First-principles data

[LDA] PdSb2 (palladium diantimonide) in Pa-3: average volume per atom = 21.9 Å^3/atom; vs measured: volume 22.45 Å³/atom (diffraction)
[PBEsol] PbZn4SeTe4 in R3m: average volume per atom = 29.5 Å^3/atom
[SevenNet-0 (machine-learned potential)] CaAl2HfO6 in Pmma, Pmma-type order, 33% pairs of dissimilar atoms: average volume per atom = 10.1 Å^3/atom
[PBE+D3(BJ)] ZrMo2ReS8 in P3m1: average volume per atom = 18.3 Å^3/atom
[PBEsol] 3C-carborundum in F-43m: average volume per atom = 10.3 Å^3/atom; vs measured: volume 10.35 Å³/atom (diffraction)
[rigid-ion Morse (force field)] rutile germanium oxide, [100] axis strained uniaxially by -1%: average volume per atom = 9.4 Å^3/atom; vs measured: unstrained GeO2 (P42/mnm): volume 9.20 Å³/atom (diffraction)
[CHGNet 0.3.0 (machine-learned potential)] Pb2HfRuO6 in I4/m, under biaxial strain of +2.4% in the (110) plane: average volume per atom = 13.7 Å^3/atom
[SevenNet-0 (machine-learned potential)] BiScO3 (bismuth scandium oxide) in P3m1: average volume per atom = 13.9 Å^3/atom; vs measured: BiScO3 (C2): volume 13.73 Å³/atom (diffraction)
[PBE] LaCo2GeSi in I4mm, under biaxial strain of -1.5% in the (110) plane: average volume per atom = 16.4 Å^3/atom
[PET-MAD-S 1.6 (machine-learned potential)] TiMoN2 in P3m1: average volume per atom = 9.9 Å^3/atom
[r²SCAN] K2PdCl4 (potassium palladium(II) chloride) in P4/mmm, under biaxial strain of -0.75% in the (001) plane: average volume per atom = 28.8 Å^3/atom; vs measured: unstrained K2PdCl4 (P4/mmm): volume 28.77 Å³/atom (diffraction)
[PET-MAD-S 1.6 (machine-learned potential)] Al5P4As in Imm2, -1% uniaxial strain along [100]: average volume per atom = 20.9 Å^3/atom